Calculated properties

According to r2SCAN+rVV10, Sr8As5Br (I-4) has an E_f of -1.52 eV atom⁻¹.

According to DFT (r2SCAN), Nb16Cl (P4/mmm) (no spin) has an E_f of 0.06 eV atom⁻¹.

According to r2SCAN+rVV10, SrAs2 (P21/m) has an E_f of -0.92 eV atom⁻¹.

At the DFT (LDA) level, Hf5TaC4 (C2/m) shows an E_f of -0.79 eV atom⁻¹.

At the r2SCAN+rVV10 level, YNbB4 (P6/mmm) shows an E_f of -0.82 eV atom⁻¹.

According to DFT (r2SCAN), Gd3Te4 (I-43d) has an E_f of -1.56 eV atom⁻¹.

According to DFT (r2SCAN), Ti3PtN (R-3c) has an E_f of -1.36 eV atom⁻¹.

At the r2SCAN+rVV10 level, alpha-PbSnF4 (P4/nmm) shows an E_f of -2.53 eV atom⁻¹.

According to r2SCAN+U+rVV10, LiMg3VO5 (Cm) has an E_f of -2.81 eV atom⁻¹.

According to DFT (r2SCAN), CaIrZn3 (P4/nmm) has an E_f of -0.36 eV atom⁻¹.

At the DFT (r2SCAN) level, Mg16Cr7N24S (Pm) shows an E_f of -0.82 eV atom⁻¹.

According to DFT (r2SCAN), huntite-type YGa3(BO3)4 (R32) has an E_f of -2.60 eV atom⁻¹.

At the PBE0 level, Ba4CaMgSi8B4O28 (Cm) shows an E_f of -2.99 eV atom⁻¹.

At the DFT (r2SCAN) level, TiCd (P4/nmm) shows an E_f of -0.07 eV atom⁻¹.

According to DFT-PBEsol, IrZn4 (I4/m) has an E_f of -0.18 eV atom⁻¹.

At the PBE0 level, α-Ga2O3 (R-3c) shows an E_f of -1.94 eV atom⁻¹. Experiment gives Ga2O3 (C2/m) a formation enthalpy of -1080 kJ/mol (298 K).

According to hybrid DFT (HSE06), Sr4CaCl10 (Immm) has an E_f of -2.64 eV atom⁻¹.

According to r2SCAN+U, monoclinic LiMnO2 (C2/m) has an E_f of -2.16 eV atom⁻¹. In experiments on LiMnO2 (Pmmn), the formation enthalpy is -839.4 kJ/mol (powder, 300 K).

At the DFT (r2SCAN) level, Hf44WB90 (Cmmm) shows an E_f of -1.05 eV atom⁻¹.

At the r2SCAN+rVV10 level, Cu3GaTe4 (I-42m) shows an E_f of -0.19 eV atom⁻¹.

According to r2SCANh, Cu16Cd7ZnSn8S32 (I-42m) has an E_f of -0.57 eV atom⁻¹.

According to r2SCAN+rVV10, Ni2Se (Cmcm) has an E_f of -0.18 eV atom⁻¹.

At the DFT (r2SCAN) level, Zr2CdSn3 (Pmma) (no spin) shows an E_f of -0.38 eV atom⁻¹.

At the r2SCAN+rVV10 level, ZnBe3Se4 (P-43m) shows an E_f of -0.89 eV atom⁻¹.

At the r2SCANh level, MgZn7Ga16Ge8N32 (I-42m) shows an E_f of -0.53 eV atom⁻¹.

At the r2SCAN+U level, Co3O2(BO3) ludwigite shows an E_f of -1.66 eV atom⁻¹.

According to DFT (r2SCAN), AgCd2InS4 (Pmn21) has an E_f of -0.69 eV atom⁻¹.

At the DFT (r2SCAN) level, Sc3MgN (Pm-3m) shows an E_f of -0.90 eV atom⁻¹.

At the r2SCANh level, TlBi24Ga7O48 (Cm) shows an E_f of -1.35 eV atom⁻¹.

At the DFT (r2SCAN) level, Fe2Zn5 (C2/m) shows an E_f of -0.01 eV atom⁻¹.

At the DFT (r2SCAN) level, HgZn3O4 (Pm) shows an E_f of -1.25 eV atom⁻¹.

According to DFT (r2SCAN), α-CaAlF5 (C2/c) has an E_f of -4.04 eV atom⁻¹.